Simulation summary

| crystal | symmetry | experiment | functional | volume [Å³/atom] |
|---|---|---|---|---|
| Mo2Mn3Co | #166 | - | WC | 12 |
| NaSrAs | #216 | NaSrAs (P-62m): volume = 27.04 Å³/atom (diffraction) | r2SCAN | 31 |
| Au9Cu2Ag | Cmmm | - | PBEsol | 16 |
| Ti2TaSi5Ge | #1 | - | PBEsol | 14 |
| HfPtSe3Te | #6 | - | rev-vdW-DF2 | 24 |
| Sc5Pd4Zn | #123 | - | PET-OMat-S (machine-learned potential) | 18 |
| Ir12Co2Ru | I4/m | - | PET-OMat-S (machine-learned potential) | 14 |
| RuIr4 | #166 | - | r2SCAN | 14 |
| ZrNbTe4 | #12 | - | rVV10 | 29 |
| BiIn2GaS6 | #11 | - | PBEsol | 23 |
| K2CuCoH6 | #164 | - | r2SCAN | 13 |
| CaTlInPbBr6 | #146 | - | SevenNet-0 (machine-learned potential) | 38 |